First-principles data

ScPdSn in F-43m was studied in MACE-MPA-0 (machine-learned potential), where its polycrystalline longitudinal sound velocity equals 4.130 km s⁻¹, its transverse wave speed c$_{T}$ in a polycrystalline solid equals 2.034 km s⁻¹ and its elastic-constant Debye temperature T$_{D}$ equals 241.4 K.
Ba$_{2}$Sr$_{2}$AsSbBr$_{2}$ in P2/m was studied in PET-MAD-S 1.6 (machine-learned potential), where its incompressibility equals 25 GPa.
ordered Hf$_{0.5}$Zr$_{0.5}$RhSb in R3m was studied in LAK, where its hole effective mass m$_{h}$* harmonically averaged over directions equals 0.366 mₑ.
YAl$_{2}$GaN$_{4}$ in Pmm2 was studied in RPA@r2SCAN, where its enthalpy of formation equals -1.2 eV/atom.
Within PET-OMat-S (machine-learned potential), TaPtGe in P2$_{1}$/m (constrained to the VPtGe lattice) is found to have a lowest optical phonon frequency at Γ (imaginary shown as negative) of 94.19 cm⁻¹.
ordered In$_{0.5}$Ga$_{0.5}$As$_{0.25}$P$_{0.75}$ in R3m (under 0.5 GPa) was studied in HSE06, where its theoretical band gap E$_{g}$ equals 0.8 eV.
Within LDA, W$_{2}$IrCo in P4/mmm (constrained to the W$_{2}$IrRh lattice) is found to have a near-Fermi-level density of states (DOS, window half-width ≈ 0.2 eV) of 0.655 states/eV per atom and a Fermi velocity averaged over the Fermi surface of 4.787 10⁵ m/s.
ordered Mg$_{0.5}$Hg$_{0.5}$Te in P3m1 (under 3 GPa) was studied in PET-MAD-S 1.6 (machine-learned potential), where its V/N equals 32 Å³ per atom.
Li$_{9}$NS$_{3}$ in Pm-3m was studied in PBEsol (remark: without LO-TO splitting), where its highest optical phonon frequency at Γ equals 585 cm⁻¹.
Ca$_{2}$N$_{2}$S in C2/c was studied in OFR2, where its near-Fermi-level density of states (DOS, window half-width ≈ 0.4 eV) equals 0.525 states/eV per atom.
NiCu$_{2}$Pt in P4/mmm was studied in WC, where its near-Fermi-level density of states (DOS, window half-width ≈ 0.2 eV) equals 1.307 states/eV per atom and its Fermi velocity averaged over the Fermi surface equals 2.639 10⁵ m/s.
Within LDA, Pt2Mo-type VNi2 in Immm is found to have a near-Fermi-level density of states (DOS, window half-width ≈ 0.2 eV) of 0.852 states/eV per atom, a Fermi velocity averaged over the Fermi surface of 3.554 10⁵ m/s, an orientationally averaged unscreened plasma frequency of 5.449 eV and a ρ × λ (directional average) of 6.568 10⁻¹⁶ Ω m².
PoAlGaO$_{4}$ in I-4m2 was studied in PET-MAD-S 1.6 (machine-learned potential) (remark: without LO-TO splitting), where its highest optical phonon frequency at Γ equals 820 cm⁻¹.
Zr5Al in Cmmm was studied in HSE06 (remark: without LO-TO splitting), where its highest optical phonon frequency at Γ equals 245 cm⁻¹.
Within HSE06, TaNb$_{2}$Mo$_{2}$Rh in I4mm (under 16 GPa) is found to have a V/N of 15 Å³ per atom.
Within HSE06, KScTi$_{2}$O$_{6}$ in Imm2 (constrained to the KScHf$_{2}$O$_{6}$ lattice) is found to have a theoretical band gap E$_{g}$ of 3.7 eV.
TiO2 in I4/mmm was studied in PBEsol, where its lowest optical phonon frequency at Γ (imaginary shown as negative) equals 22.59 cm⁻¹.
Ba$_{2}$SbO$_{6}$ in Fm-3m was studied in MACE-MPA-0 (machine-learned potential), where its second-order elastic constant C$_{11}$ equals 41.41 GPa, its second-order elastic constant C$_{12}$ equals 25.96 GPa and its second-order elastic constant C$_{44}$ equals -11.44 GPa.
Within optPBE-vdW, Sc$_{3}$AlGeO$_{8}$ in Cm (remark: doubtful: it includes the strain energy of another functional's geometry) is found to have an enthalpy of formation of -3.1 eV/atom.
β-Sn in I41/amd (-2.4% uniaxial strain along [100]) was studied in GFN1-xTB (tight binding) (remark: doubtful), where its V/N equals 23 Å³ per atom. As measured, unstrained Sn (I41/amd) has a volume of 27.06 Å³/atom (298 K, diffraction).
Within r2SCAN, Fe$_{2}$CoPtNi$_{2}$ in P4mm ((110) biaxial strain, ε = -0.8%) (remark: without LO-TO splitting) is found to have a highest optical phonon frequency at Γ of 288 cm⁻¹.
Within PBEsol, HfSeH2 in Pmn21 (-2% uniaxial strain along [100]) is found to have a V/N of 11 Å³ per atom.
Within HSE06, Li2InGaSe4 in I-4 is found to have a density ρ of 4.294 g/cm3, an average distance from each atom to its closest neighbor of 2.475 Å, an a of 5.930 Å, a lattice parameter c of 11.31 Å and an average nearest-neighbor distance at the 4-coordinate Se site of 2.531 Å.
AuPb in P2$_{1}$/m was studied in PBEsol, where its density ρ equals 14.32 g/cm3, its average distance from each atom to its closest neighbor equals 2.917 Å, its a equals 3.930 Å, its lattice parameter b equals 4.304 Å, its lattice parameter c equals 5.856 Å and its conventional unit cell angle β equals 108.8 °.
HBr phase III (under 1.5 GPa) was studied in GW (G₀W₀@PBE), where its theoretical direct band gap equals 7.052 eV.
MgMn$_{3}$STe$_{3}$ in C2 was studied in PET-OMat-S (machine-learned potential) (remark: doubtful), where its V/N equals 30 Å³ per atom.
Within SevenNet-l3i5 (machine-learned potential), InZrPd$_{2}$ in P4/mmm is found to have a V/N of 19 Å³ per atom.
SrPdSi$_{3}$ in I4mm was studied in PET-OMAD-S (machine-learned potential), where its arithmetic mean of the Voigt and Reuss shear moduli equals 42.79 GPa, its polycrystalline Young's modulus (Hill) equals 110.8 GPa, its second-order elastic constant C$_{11}$ equals 129.7 GPa, its second-order elastic constant C$_{12}$ equals 72.58 GPa, its second-order elastic constant C$_{13}$ equals 64.70 GPa and its second-order elastic constant C$_{33}$ equals 143.6 GPa.
Within SCAN+rVV10, MgPdGa in I4mm is found to have a V/N of 15 Å³ per atom.
Within LAK, Tl$_{2}$SBr$_{2}$Cl$_{4}$ in I4/mmm is found to have an enthalpy of formation of -0.7 eV/atom.
TiPtSi in F-43m (under 6 GPa) was studied in DD-r2SCANH, where its theoretical band gap E$_{g}$ equals 1.4 eV.
ordered In$_{0.8}$Al$_{0.2}$P$_{0.6}$Sb$_{0.4}$ in Imm2 was studied in PET-OMat-S (machine-learned potential), where its lowest optical phonon frequency at Γ (imaginary shown as negative) equals 35.52 cm⁻¹.